Calculated properties

[r²SCAN] Mo2RhNiAl4 (space group R-3m), at 12 GPa: average volume per atom = 13.0 Å³/atom
[PBEsol] calcite-type CdCO₃: average volume per atom = 11.4 Å³/atom; vs experiment: volume = 11.39 Å³/atom (diffraction)
[SevenNet-l3i5 (machine-learned potential)] SnSi3Ge4 (space group R3m), -0.75% biaxial strain in the (0001) plane: average volume per atom = 23.4 Å³/atom
[PET-OMAD-S (machine-learned potential)] TiHfN (space group Cmmm, orthorhombic), -3% strain applied along the [010] axis: average volume per atom = 13.3 Å³/atom
[PBEsol] Al₂NiRu (space group P4/mmm, tetragonal), +1.6% isotropic strain within the (001) plane: average volume per atom = 12.9 Å³/atom
[SevenNet-0 (machine-learned potential)] Ni₂FeMoP₂ (space group Amm2, orthorhombic), -2% isotropic strain within the (001) plane: average volume per atom = 11.6 Å³/atom
[PBE] ordered Mg₀.₅Cd₀.₅S₀.₅Se₀.₅ (space group P3m1, trigonal), -2.4% isotropic strain within the (101̄0) plane: average volume per atom = 25.7 Å³/atom
[MACE-MPA-0 (machine-learned potential)] ordered Sn₁.₅Ge₀.₅SiN₄ (space group Pm, monoclinic), -1.5% isotropic strain within the (001) plane: average volume per atom = 13.7 Å³/atom